{"formula": "Ga5P4Sb", "sg": "I-4m2, tetragonal", "xc": "HSE06", "average volume per atom [A^3/atom]": 21.9}
{"formula": "YSn2N3", "sg": "P-3m1, trigonal", "xc": "PBEsol", "average volume per atom [A^3/atom]": 14.2}
{"formula": "InGa2AlP2As2", "sg": "Cm, monoclinic", "xc": "SevenNet-0 (machine-learned potential)", "average volume per atom [A^3/atom]": 23.4}
{"formula": "Ba2ScHfO6", "sg": "Fm-3m", "xc": "LAK", "average volume per atom [A^3/atom]": 15.0}
{"formula": "ZrTi2O6", "sg": "Cm, monoclinic", "case": "under 7.5 GPa pressure", "xc": "r2SCAN", "average volume per atom [A^3/atom]": 11.1}
{"formula": "Al2SSe2", "sg": "Imm2, orthorhombic", "xc": "PBEsol+D3", "average volume per atom [A^3/atom]": 23.0}
{"formula": "BaMgAu2Ga", "sg": "I-4m2, tetragonal", "xc": "r2SCAN", "average volume per atom [A^3/atom]": 24.0}
{"formula": "MgZrAuAg", "sg": "F-43m, cubic", "xc": "PBEsol", "average volume per atom [A^3/atom]": 18.4}
{"formula": "TiSiSb", "sg": "P4/nmm, tetragonal", "xc": "PET-MAD-S 1.6 (machine-learned potential)", "average volume per atom [A^3/atom]": 17.9}
{"formula": "MgGe2HgTe4", "sg": "P2/m, monoclinic", "xc": "PET-OMat-S (machine-learned potential)", "average volume per atom [A^3/atom]": 27.7}
{"formula": "caesium cyanide", "sg": "Pmmn, orthorhombic", "xc": "r2SCAN+D4", "average volume per atom [A^3/atom]": 31.1}
{"formula": "Mo2RhS2Se4", "sg": "P3m1", "xc": "optB88-vdW", "average volume per atom [A^3/atom]": 20.8}
{"formula": "Pt3GeSi2", "sg": "Cm, monoclinic", "xc": "vdW-DF-cx", "average volume per atom [A^3/atom]": 16.6}
{"formula": "GeSiCSn", "sg": "P-4m2, tetragonal", "xc": "LDA", "average volume per atom [A^3/atom]": 17.4}
{"formula": "AcOH", "sg": "R-3m", "xc": "r2SCAN", "average volume per atom [A^3/atom]": 17.7}
{"formula": "Zr2BTe", "sg": "R-3m, rhombohedral", "xc": "HSE12s", "average volume per atom [A^3/atom]": 19.3}
{"formula": "Sr2Pt3Zn", "sg": "R-3m, rhombohedral", "xc": "TM", "average volume per atom [A^3/atom]": 19.5}
{"formula": "SnSi6C", "sg": "P3m1, trigonal", "case": "under 15 GPa pressure", "xc": "HSE06", "average volume per atom [A^3/atom]": 16.8}
{"formula": "Mo3RuCN", "sg": "C2, monoclinic", "xc": "HSE06", "average volume per atom [A^3/atom]": 11.7}
{"formula": "Li2N3Br", "sg": "P4/mbm, tetragonal", "xc": "r2SCAN", "average volume per atom [A^3/atom]": 14.7}
{"formula": "InSbTe3", "sg": "P21/m", "xc": "PBEsol", "average volume per atom [A^3/atom]": 32.9}
{"formula": "ScGeNO2", "sg": "Imma, orthorhombic", "xc": "PBEsol", "average volume per atom [A^3/atom]": 10.0}
{"formula": "ScNbS4", "sg": "C2/m, monoclinic", "xc": "MACE-MPA-0 (machine-learned potential)", "average volume per atom [A^3/atom]": 24.7}
{"formula": "dicobalt nitride", "sg": "Pnnm, orthorhombic", "experiment": "volume = 9.52 Å³/atom (diffraction)", "xc": "PET-OMat-S (machine-learned potential)", "average volume per atom [A^3/atom]": 9.1}
{"formula": "CaMgLaGa", "sg": "F-43m, cubic", "xc": "LAK", "average volume per atom [A^3/atom]": 28.9}
{"formula": "BeZnS2", "sg": "R3m, rhombohedral", "case": "+0.8% equibiaxial strain in (0001)", "xc": "MACE-MPA-0 (machine-learned potential)", "average volume per atom [A^3/atom]": 17.5}
{"formula": "germanium monotelluride", "sg": "Cmc21, orthorhombic", "experiment": "GeTe (Fm-3m): volume = 27.16 Å³/atom (diffraction)", "xc": "r2SCAN+rVV10", "average volume per atom [A^3/atom]": 30.9}
{"formula": "ZrSn2S4Se2", "sg": "P3m1", "xc": "MACE-MPA-0+D3(BJ) (machine-learned potential)", "average volume per atom [A^3/atom]": 22.9}
{"formula": "CaMg2Hg2", "sg": "I4/mmm", "xc": "HSE06", "average volume per atom [A^3/atom]": 25.3}
{"formula": "hexagonal zinc telluride", "sg": "P63mc, hexagonal", "case": "+1.2% equibiaxial strain in (10-10)", "experiment": "unstrained ZnTe (P63mc): volume = 27.59 Å³/atom (diffraction)", "xc": "PBEsol", "average volume per atom [A^3/atom]": 28.3}
{"formula": "LuZrTi2P2", "sg": "I4mm, tetragonal", "case": "+0.75% equibiaxial strain in (001)", "xc": "r2SCAN", "average volume per atom [A^3/atom]": 17.3}
{"formula": "AgHg2InS4", "sg": "Cm, monoclinic", "xc": "GAM", "average volume per atom [A^3/atom]": 27.4}